crystal & symmetry & case & functional & remark & result & experimental value \\
\hline
tetragonal MnNiPt$_6$ & I4/mmm & - & DFT-r2SCAN & - & formation energy from the elements -0.27 eV/atom & - \\
hexagonal ferrous sulfide (FeS) & P-6m2 & P = 3 GPa & MS1 & not the ground state & net magnetization 1.87 μ_B/atom & - \\
orthorhombic Mg$_2$PtPd$_3$ & Cmmm & ε$_{biax}$ = +0.75% in the (001) plane & PET-OMat-S (machine-learned potential) & - & E$_{strain}$ 0.523 meV atom⁻¹; average in-plane stress (tensile positive) 0.632 GPa & - \\
monoclinic Ag$_2$VPO$_6$ & C2/m & - & M06-SX & - & calculated energy band gap 3.96 eV & - \\
hexagonal BaIn$_2$ & P6/mmm & - & SG4 & - & softest optical mode frequency at q = 0 (negative if unstable) 36.72 cm^-1 & - \\
trigonal LiTiSe$_2$ & P-3m1 & P = 4 GPa & PET-OMat-S (machine-learned potential) & - & Hill shear modulus 41.79 GPa; E$_{Hill}$ 103.5 GPa; single-crystal elastic constant C11 120.8 GPa; single-crystal elastic constant C12 35.17 GPa; single-crystal elastic constant C13 43.35 GPa; single-crystal elastic constant C33 106.4 GPa & - \\
In6TaVO8 & Pmm2 & +1.6% biaxial strain in the (001) plane & DFT-HSE06 & - & calculated energy band gap 1.99 eV & - \\
tetragonal Mg$_3$Cd$_2$ZnS$_6$ & P-4m2 & - & DFT-HSE06 & - & volume 23.1 Å³/atom & - \\
hexagonal PdIr$_3$Ge$_2$ & P-6m2 & - & DFT-PBEsol & - & density of states within about 0.2 eV of the Fermi energy 0.428 states/eV per atom & - \\
orthorhombic RuNi$_5$ & Amm2 & ε$_{biax}$ = +3.6% in the (010) plane & DFT (LDA) & - & density of states within about 0.2 eV of the Fermi energy 1.822 states/eV per atom; spin polarisation in the vicinity of the Fermi level -48.78 %; highest spin moment of any atom 0.728 μB & - \\
trigonal ordered Ga$_{0.5}$Al$_{0.5}$P$_{0.5}$As$_{0.5}$ & P3m1 & ε$_{biax}$ = +3% in the (0001) plane & PBEsol+D3(BJ) & - & volume 22.1 Å³/atom & - \\
orthorhombic ordered Mg$_{1.5}$Zn$_{0.5}$Au & Cmmm & -2% strain applied along the [010] axis & DFT-PBEsol & - & volume 17.1 Å³/atom & - \\
cubic Sr$_2$BiTaO$_6$ & Fm-3m & - & DFT-PBEsol & - & reciprocal of the direction-averaged inverse hole effective mass 0.344 m_0 & - \\
rhombohedral Sr$_2$AuP & R3m & - & N12 & - & single-crystal elastic constant C33 49.98 GPa; single-crystal elastic constant C44 15.23 GPa; Poisson's ratio from the Hill-averaged bulk and shear moduli 0.280; v$_L$ (polycrystal) 3.142 km s⁻¹; isotropic aggregate V$_S$ 1.736 km s⁻¹; θ$_D$^el 183.5 K & - \\
cubic Fe$_{13}$Ge$_3$ & Pm-3m & -1.5% strain applied along the [110] axis & HSEsol & - & net magnetization 2.29 μ_B/atom & - \\
monoclinic Sr$_2$HgPBi & P2$_1$/m & - & DFT-r2SCAN & - & ρ 6.196 g/cm3; ⟨d$_{NN}$⟩ 2.762 Å; length of lattice vector a 7.970 Å; cell length b 4.590 Å; c 9.419 Å; cell angle beta (conventional cell) 106.7 degrees & - \\
Ba2NbMoO6 & Fm-3m & at 5 GPa & DFT-PBEsol & not the ground state & net magnetization 0.03 μ_B/atom & - \\
hexagonal titania (TiO$_2$) & P6$_3$/mmc & P = 4 GPa & PBEsol+U & - & calculated energy band gap 3.84 eV & TiO2 (anatase, I41/amd) at ambient pressure: band gap 3.2 eV \\
monoclinic LuBiO$_4$ & P2$_1$/c & - & DFT-r2SCAN & - & volume 13.1 Å³/atom & - \\
orthorhombic Nb$_2$Fe$_3$Pt$_3$ & Pmmm & - & MACE-MPA-0 (machine-learned potential) & without LO-TO splitting & highest Γ-point phonon frequency 235 cm^-1 & - \\
gadolinium(III) iodide (GdI$_3$) & - & nanosheet & DFT-PBEsol & - & net magnetization 1.75 μ_B/atom & - \\
trigonal NaLi$_2$LaBi$_2$ & P-3m1 & - & DFT-PBEsol & - & length of lattice vector a 4.791 Å; c 7.622 Å; ρ 6.508 g/cm3; ⟨d$_{NN}$⟩ 2.967 Å & - \\
monoclinic Na$_2$PbZn$_2$S$_4$ & C2/m & - & DFT-r2SCAN & - & conduction-band effective mass 1.14 m_0 & - \\
cubic MoMnIrGe & F-43m & - & DFT-r2SCAN & doubtful & formation energy from the elements -0.25 eV/atom & - \\